Computed values

Ga8AsN7 (No. 225) by PBEsol => atomic volume 11 Å^3/atom
FeTa2O6 (C2/m) by r2SCAN => atomic volume 12 Å^3/atom [experiment: FeTa2O6 (P42/mnm): volume 11.52 Å³/atom (diffraction)]
La6Pd3PtGe4 (No. 5) by PET-MAD-S 1.6 (machine-learned potential) => atomic volume 25 Å^3/atom
InAlTe3 (No. 160) by optB88-vdW => atomic volume 30 Å^3/atom
KNaSr2Br6 (No. 146) by PET-OMAD-S (machine-learned potential) => atomic volume 35 Å^3/atom
ScGaIn2N4 (No. 6) by r2SCAN => atomic volume 14 Å^3/atom
Zr3In2Al (No. 123) by PET-OMAD-S (machine-learned potential) => atomic volume 20 Å^3/atom
Rb2CdSbH (No. 11) by PBEsol => atomic volume 33 Å^3/atom
Ba2UNiO6 (No. 225) by PBEsol => atomic volume 14 Å^3/atom
Y5Ag (No. 123) by r2SCAN => atomic volume 30 Å^3/atom
Ni5PdAgBi (Amm2) by PBEsol => atomic volume 13 Å^3/atom
Hf5Fe4Al (No. 123) by PET-OMat-S (machine-learned potential) => atomic volume 16 Å^3/atom
LaY2Li2Ag (No. 107) by r2SCAN => atomic volume 26 Å^3/atom
Hf2Ge (No. 140) by SevenNet-l3i5 (machine-learned potential) => atomic volume 19 Å^3/atom
Ca3Nb3Ir6AlZn2 (F222) by r2SCAN => atomic volume 19 Å^3/atom
Zr4MoW3Si4 (No. 12) by r2SCAN => atomic volume 17 Å^3/atom